First-principles data

| crystal | symmetry | system | method | remark | calculated E_g [eV] | observed |
|---|---|---|---|---|---|---|
| InGa2AlO6 | Cm, no. 8 | - | LAK | - | 2.90 | - |
| SiO2 | Cc, no. 9 | (010) face, film 8.8 angstroms in thickness | HSE06@PBE | - | 3.50 | bulk SiO2 (phase not stated): band gap = 9.0 eV (indirect) |
| Fe3Ir4In | Pmmm, no. 47 | - | r²SCAN | - | 0.00 | - |
| In2SeS | R3m | sheet, 4 layers | LDA (VWN) | - | 0.55 | - |
| BaSrTi2O6 | Fm-3m, no. 225 | - | GGA-PBE | - | 1.87 | Ba0.5Sr0.5TiO3 (alloy, Pm-3m): optical gap = 3.05 eV (film, spin-coated at 5500 rpm on Si, annealed at 850 C, Tauc plot from reflectance) |
| GeSi3 | P3m1, no. 156 | (11-20) face, 3.9 Å slab, dangling bonds saturated with H | HSE06@PBE | - | 3.67 | - |
| MgAu2TiGe2 | R3m, no. 160 | (11-20) face, film 6.4 angstroms in thickness | GGA-PBE | doubtful: the gap is so narrow that the bands may be crossed or inverted | 0.05 | - |
| RuGe2 | Fm-3m, no. 225 | (111) face, film 6.8 angstroms in thickness | GGA-PBEsol | - | 0.00 | - |
| zinc-blende CdTe | - | (110) face, film 9.1 angstroms in thickness | vdW-DF | - | 1.66 | bulk CdTe (β, F-43m): band gap = 1.44 eV (300 K) |
| cubic AlN | F-43m, no. 216 | - | GLLB-SC | - | 5.99 | band gap = 5.34 eV (zinc blende, indirect) |
| InAlN2 | P3m1 | (11-20) surface, 5.0 Å film | HSE | - | 1.72 | Al0.5In0.5N (alloy, wurtzite, P63mc): optical gap = 2.56 eV (film, sputtered on sapphire, degenerate n-type 10^20-10^21 cm-3, Burstein-Moss shifted) |
| AgCuS | Pnma, no. 62 | - | r²SCAN | - | 0.69 | AgCuS (room-temperature orthorhombic (beta), Cmc21): band gap = 1.25 eV (powder, 300 K, diffuse reflectance) |